DFT results

r2SCAN run on Rh2CuAl8 (C2/m), substitutional germanium on the aluminum site (13-fold site), 1 in 24 finished: substitution energy E_sub = 0.57 eV
PET-MAD-S 1.6 (machine-learned potential) run on Pb5Sn2S5Se2 (Cm), substitutional bismuth on the lead site (site 1 of 5), 1 in 15 finished: substitution energy E_sub = 0.90 eV
HSE06 run on HfNi2As2 (P-3m1), (11-20) slab, 5.9 Å film finished: work function Φ = 4.65 eV
r2SCAN+SOC run on Y6Al2C (Fm-3m) (remark: doubtful: it includes the strain energy of another functional's geometry) finished: formation energy from the elements = -0.42 eV per atom
HSEsol run on TiCu3Al2 (P6_3/mmc) finished: DOS near EF (about ±0.4 eV) = 0.368 states/eV per atom
PET-MAD-S 1.6 (machine-learned potential) run on PdAsN (P213) finished: polycrystalline shear wave velocity = 3.164 km/s, Debye temperature (elastic) = 439.7 K
HSE06 run on Li2PtH6 (Fm-3m), (111) slab, 15.3 Å film finished: calculated band gap = 4.15 eV
r2SCAN+rVV10 run on Pd2GeSi (P4mm), (110) slab, 4.8 Å film finished: work function Φ = 4.79 eV
r2SCAN+D3(BJ) run on TaVMo2S6Se2 (Pm) finished: D_calc = 5.700 g/cm3, average nearest-neighbor distance = 2.423 Å, length of lattice vector a = 5.629 Å, lattice parameter b = 3.254 Å, c lattice constant = 12.45 Å, lattice parameter β (conventional cell) = 98.64 °
HSE06 run on ScNi2Ga (Fm-3m), (110) surface, 4.2 Å film finished: DOS near EF (about ±0.2 eV) = 0.422 states/eV per atom
r2SCAN run on Co2PtAl3, (110)-cut slab, about 8 Å thick (on the ordered crystal's own axes), with Ru for the outermost Al finished: magnetic moment per atom = 0.94 μB/atom
LDA run on Mn3C2 (R-3c) (remark: doubtful: it includes the strain energy of another functional's geometry) finished: formation energy from the elements = -0.01 eV per atom
HSE06 run on Nb3Br8, nanosheet (remark: doubtful: the average over energy may be far from the value at the Fermi level itself, and can even change the other way) finished: DOS near EF (about ±0.4 eV) = 0.254 states/eV per atom
r2SCAN run on TaW5Mo2 (I4/mmm) finished: length of lattice vector a = 6.356 Å, c lattice constant = 6.356 Å
PET-OMat-S (machine-learned potential) run on Ta8Nb3 (C2/m) finished: isotropic shear modulus μ (Hill approximation) = 26.19 GPa, Young's modulus (Voigt–Reuss–Hill average) = 74.97 GPa, VRH Poisson's ratio = 0.431, vL (polycrystal) = 3.895 km/s, polycrystalline shear wave velocity = 1.355 km/s, Debye temperature (elastic) = 174.1 K
r2SCAN run on W3CoB3 (Cmcm) finished: length of lattice vector a = 3.168 Å, lattice parameter b = 8.411 Å, c lattice constant = 10.73 Å [experiment: a = 3.173, b = 8.422, c = 10.728 Å (diffraction, on the paper's own axes)]
r2SCAN+SOC run on Ti11Sb5 (C2) finished: DOS near EF (about ±0.4 eV) = 0.945 states/eV per atom
r2SCAN run on Zn12Si5GeO24 (P1) finished: average distance between Ge and its 4 nearest neighbours = 1.750 Å
r2SCAN+rVV10 run on CrMnAl2 (P4mm), (110) slab, 8.2 Å film finished: work function Φ = 4.72 eV
r2SCAN run on RhPt4 (I4/m) finished: formation energy from the elements = -0.01 eV per atom
LMBJ run on Pb3SnS4 (Amm2), substitutional arsenic on the sulfur site (next to 3 Pb and 2 Sn), 1 in 12 finished: total spin moment ms of the cell = 0.926 μB, largest atomic spin magnetic moment = 0.155 μB
SevenNet-l3i5 (machine-learned potential) run on Cr2Se2ClI (Pmm2), substitutional bromine on the iodine site, 1 in 4 (remark: doubtful: it includes the strain energy of another functional's geometry) finished: substitution energy E_sub = -0.63 eV
LDA run on Ca2Cu2Ga (Immm), (100) slab, 8.5 Å film finished: work function Φ = 2.94 eV
HSE06 run on LaCuIrGe2 (I-4m2), (100) slab, 4.2 Å film (remark: doubtful: it includes the strain energy of another functional's geometry) finished: specific surface energy = 1.12 J m⁻²